{"formula": "MoSSe", "sg": "No. 58", "case": "2D form, 2 layers", "xc": "MVS", "calculated band gap [eV]": 1.45, "measured": "MoSSe (Janus 1H monolayer, P3m1): optical gap = 1.75 eV (monolayer, 77 K, photoluminescence)"}